Compound; Space group; Case; observed; Theory; Volume [Å³ per atom]
Rb2PtSe2; Immm; (100) plane strained biaxially by +2.4%; -; PBEsol; 29.8
yttrium monoaluminate; Pmc21; -; YAlO3 (P63/mmc): volume 12.34 Å³/atom (diffraction); PET-OMat-S (machine-learned potential); 11.3